| Formula | Space group | Case | Theory | Remark | Volume [Å^3/atom] | observed |
|---|---|---|---|---|---|---|
| PtNi$_4$Zn$_5$ | #12 | uniaxial [100] strain of -1.5% | PET-OMat-S (machine-learned potential) | - | 12.6 | - |
| Ge$_3$Sn | #115 | uniaxial [110] strain of -2.4% | GFN1-xTB (tight binding) | - | 25.9 | - |
| Sr$_3$Zr$_3$Co$_2$Ni$_2$ | #8 | (100) biaxial strain, ε = -0.5% | PBEsol | - | 22.7 | - |
| palladium (Pd) | #63 | - | GFN1-xTB (tight binding) | - | 16.3 | Pd (Fm-3m): volume = 14.71 Å³/atom (diffraction) |
| B2 MnZn | #221 | - | AM05 | - | 12.9 | volume = 14.47 Å³/atom (diffraction) |
| lanthanum scandate (LaScO$_3$) | #156 | - | LDA | - | 13.3 | LaScO3 (Pnma): volume = 13.31 Å³/atom (diffraction) |
| γ-magnesium hydride | - | initial structure: Pbcn | PBEsol | - | 9.8 | MgH2 (P42/mnm): volume = 10.27 Å³/atom (diffraction) |
| Mg4As2S | P-6m2 | P-6m2 order with 100% unlike pairs | PW91 | - | 27.1 | - |
| FeRhNi$_2$ | #216 | - | MACE-MPA-0 (machine-learned potential) | - | 12.3 | - |
| TaMoSe$_4$ | #187 | - | PBE+D3(BJ) | - | 20.5 | - |
| Cd$_2$ZnSe$_3$ | #156 | - | Stillinger-Weber (force field) | - | 25.9 | - |
| In$_2$Ga$_3$N$_5$ | #160 | - | r2SCAN | - | 13.1 | - |
| Sr2ZrTiO6 | Amm2 | - | rigid-ion Morse (force field) | doubtful | 13.3 | - |
| PtCuAl3 | P3m1 | -1% biaxial strain in the (0001) plane | AM05 | - | 15.1 | - |
| samarium cobalt indium silicide SmCo₄In₂Si₄ | I-42m, #121 | - | PBE | - | 15.7 | - |
| Ba$_2$ZrSnO$_6$ | #225 | pressurized to 6 GPa | rigid-ion Morse (force field) | - | 13.9 | - |
| NbPtS$_4$ | #10 | - | PBE+D3(BJ) | - | 18.8 | - |
| PbGe11 | P3m1 | - | PBEsol | - | 25.2 | - |
| strontium titanate (SrTiO$_3$) | #99 | - | PET-OMat-S (machine-learned potential) | - | 12.3 | SrTiO3 (Pm-3m): volume = 11.91 Å³/atom (diffraction) |
| PbSiAs$_2$ | #156 | - | PBE+D3(BJ) | - | 28.3 | - |
| MgSnPAs | #160 | - | PET-MAD-S 1.6 (machine-learned potential) | - | 26.5 | - |
| YHg | #221 | - | r2SCAN | - | 25.5 | volume = 24.96 Å³/atom (diffraction) |
| In$_2$GaPSb$_2$ | #119 | uniaxial [001] strain of -1% | r2SCAN | - | 29.7 | - |
| LiAg2P | Fm-3m | - | SevenNet-l3i5 (machine-learned potential) | - | 16.2 | - |